First-principles data

## Ca2 Ge4 Nb1 Pt3 in #21, Ge-site Si (site 3 of 3), 1 of 12 replaced
r2SCAN results
cell parameter a: 5.903 Å
unit-cell edge length b: 5.907 Å
c-axis lattice parameter: 10.93 Å
average bond length at the dopant site (5 nearest neighbors): 2.523 Å
per-atom volume change ΔV/V0: -0.453 %

## delafossite YCuO2 in #166, Cu-site Ge, 1 of 7 replaced
HSE06 results
cell parameter a: 3.542 Å
c-axis lattice parameter: 16.95 Å
average bond length at the dopant site (2 nearest neighbors): 1.871 Å
per-atom volume change ΔV/V0: 0.206 %

## Cu1 In4 Ni1 in #123
r2SCAN results
cell parameter a: 4.389 Å
c-axis lattice parameter: 6.249 Å
ρ: 8.020 g/cm^3
mean nearest-neighbour distance: 2.678 Å
minimum distance between any two atoms: 2.670 Å

## Ba4 Ge1 I2 Te1 in #10
r2SCAN results
cell parameter a: 8.691 Å
unit-cell edge length b: 4.979 Å
c-axis lattice parameter: 8.792 Å

## Ca1 O8 Te1 Zr2 in #65, O-site P (next to 1 Ca, 1 O and 2 Zr), dopant: P, 6.25%
r2SCAN results
cell parameter a: 6.698 Å
unit-cell edge length b: 6.863 Å
c-axis lattice parameter: 6.806 Å
average bond length at the dopant site (4 nearest neighbors): 2.775 Å
per-atom volume change ΔV/V0: 1.548 %

## mcbirneyite (copper(II) orthovanadate), vanadium-site Co, 1 of 4 replaced
PBEsol results
cell parameter a: 5.101 Å
unit-cell edge length b: 5.267 Å
c-axis lattice parameter: 6.531 Å
average bond length at the dopant site (4 nearest neighbors): 1.726 Å
per-atom volume change ΔV/V0: -1.086 %

## Bi3 Ga3 Zr10 in #189
r2SCAN results
cell parameter a: 8.403 Å
c-axis lattice parameter: 5.764 Å

## thallium tin trichloride (TlSnCl3) in #161, Sn-site Bi, 1 of 6 replaced
PBEsol results
cell parameter a: 7.575 Å
c-axis lattice parameter: 19.42 Å
average bond length at the dopant site (3 nearest neighbors): 2.769 Å
per-atom volume change ΔV/V0: 2.504 %

## lisiguangite (CuPtBiS3), Cu-site Cd, dopant: Cd, 12.5%
r2SCAN results
cell parameter a: 4.956 Å
unit-cell edge length b: 7.805 Å
c-axis lattice parameter: 12.72 Å
average bond length at the dopant site (4 nearest neighbors): 2.502 Å
per-atom volume change ΔV/V0: 1.413 %

## NbAu2 in I4/mmm
r2SCAN results
cell parameter a: 2.911 Å
c-axis lattice parameter: 12.35 Å
ρ: 15.45 g/cm^3
mean nearest-neighbour distance: 2.874 Å
minimum distance between any two atoms: 2.874 Å

## S1 Sb1 in #164, Sb-site Sn (site 2 of 3), 1 of 24 replaced
rVV10 results
cell parameter a: 4.051 Å
c-axis lattice parameter: 22.33 Å
average bond length at the dopant site (6 nearest neighbors): 2.923 Å
per-atom volume change ΔV/V0: 0.203 %

## Ag1 Ga2 Pt3 in #123
r2SCAN results
cell parameter a: 2.872 Å
c-axis lattice parameter: 11.08 Å
ρ: 15.13 g/cm^3
mean nearest-neighbour distance: 2.658 Å
minimum distance between any two atoms: 2.585 Å

## SrInGeH in P3m1, Sn substituting for Ge, 1 in 9
r2SCAN results
cell parameter a: 4.458 Å
c-axis lattice parameter: 5.175 Å
average bond length at the dopant site (3 nearest neighbors): 2.776 Å
per-atom volume change ΔV/V0: 1.474 %

## Ag1 V1 Zr1 in #129, vanadium-site W, 1 of 8 replaced
r2SCAN results
cell parameter a: 3.098 Å
c-axis lattice parameter: 11.22 Å
average bond length at the dopant site (4 nearest neighbors): 2.576 Å
per-atom volume change ΔV/V0: 0.648 %

## C1 Ga1 Hf2 in #166
r2SCAN results
cell parameter a: 3.279 Å
c-axis lattice parameter: 20.78 Å

## Cl3 Li6 N1 in #164
PBEsol results
cell parameter a: 3.601 Å
c-axis lattice parameter: 12.38 Å

## Hg1 S8 Zn7 in #156
r2SCAN results
cell parameter a: 3.844 Å
c-axis lattice parameter: 25.35 Å

## rhombohedral antimony triiodide in #148, I-site Se, 1 of 24 replaced
r2SCAN+D3(BJ) results
cell parameter a: 7.391 Å
c-axis lattice parameter: 20.77 Å
average bond length at the dopant site (2 nearest neighbors): 2.610 Å
per-atom volume change ΔV/V0: -1.860 %

## S2 Se2 Ta1 W1 in #160
r2SCAN+rVV10 results
cell parameter a: 3.314 Å
c-axis lattice parameter: 37.89 Å

## Co1 Rh1 Ti1 Zn1 in #216
PBEsol results
cell parameter a: 5.884 Å

## alpha-dicobalt silicide, Co-site Ru (site 2 of 2), 1 of 16 replaced
PBEsol results
cell parameter a: 4.819 Å
unit-cell edge length b: 3.697 Å
c-axis lattice parameter: 7.027 Å
average bond length at the dopant site (13 nearest neighbors): 2.543 Å
per-atom volume change ΔV/V0: 1.782 %

## Fe1 O4 Sn1 Zn1 in #74
r2SCAN results
cell parameter a: 5.968 Å
unit-cell edge length b: 6.270 Å
c-axis lattice parameter: 8.790 Å

## Ag12 Sb1 Sn3 in #42
r2SCAN results
remark: doubtful: the k-mesh, or the interpolation on it, may be too coarse
cell parameter a: 9.646 Å
unit-cell edge length b: 12.05 Å
c-axis lattice parameter: 10.46 Å

## Cu3Au-type Pt3In, In-site Pb, dopant: Pb, 12.5%
r2SCAN results
cell parameter a: 4.024 Å
average bond length at the dopant site (12 nearest neighbors): 2.881 Å
per-atom volume change ΔV/V0: 0.768 %

## Hf3Au5 in P4/mmm
r2SCAN results
cell parameter a: 3.523 Å
c-axis lattice parameter: 12.01 Å
ρ: 16.94 g/cm^3
mean nearest-neighbour distance: 2.891 Å
minimum distance between any two atoms: 2.876 Å

## Co2 Ni1 W1 in #123, Ni-site Ag, 1 of 8 replaced
r2SCAN results
cell parameter a: 3.661 Å
c-axis lattice parameter: 3.456 Å
average bond length at the dopant site (12 nearest neighbors): 2.607 Å
per-atom volume change ΔV/V0: 1.799 %

## titanium disulfide (TiS2) in #141
PBEsol results
cell parameter a: 6.807 Å
c-axis lattice parameter: 9.575 Å

## tungsten (W) in #229, substitutional Ta impurity, 1 of 32 replaced
r2SCAN results
cell parameter a: 3.174 Å
average bond length at the dopant site (8 nearest neighbors): 2.767 Å
per-atom volume change ΔV/V0: 0.334 %

## B4 Ti3 in #12, Ti-site In (7-fold site), 1 of 15 replaced
r2SCAN results
cell parameter a: 4.465 Å
unit-cell edge length b: 13.81 Å
c-axis lattice parameter: 3.040 Å
average bond length at the dopant site (7 nearest neighbors): 2.488 Å
per-atom volume change ΔV/V0: 1.335 %

## C1 Li1 N1 S1 in #62
HSE06 results
cell parameter a: 12.56 Å
unit-cell edge length b: 3.710 Å
c-axis lattice parameter: 5.300 Å
experiment: a = 12.151, b = 3.736 Å (single crystal, single-crystal X-ray diffraction, on the paper's own axes)

## Ag2 Ga2 S3 Te1 in #5, Ga-site Pb, 1 of 8 replaced
r2SCAN results
cell parameter a: 12.45 Å
unit-cell edge length b: 5.832 Å
c-axis lattice parameter: 6.026 Å
average bond length at the dopant site (4 nearest neighbors): 2.759 Å
per-atom volume change ΔV/V0: 2.976 %

## α-Ga2O3 in R-3c, Hf substituting for Ga, 25% Hf
r2SCAN results
cell parameter a: 5.131 Å
c-axis lattice parameter: 14.64 Å
average bond length at the dopant site (6 nearest neighbors): 2.129 Å
per-atom volume change ΔV/V0: 15.46 %